Computed values

PbBr2 [R-3m], R-3m starting geometry (form 1) by rVV10 → V/N 35.7 Å³/atom [experiment: PbBr2 (Pnma): volume 30.32 Å³/atom (diffraction)]
HfW5N6 [C2/m] by GGA-PBEsol → formation energy per atom -0.37 eV/atom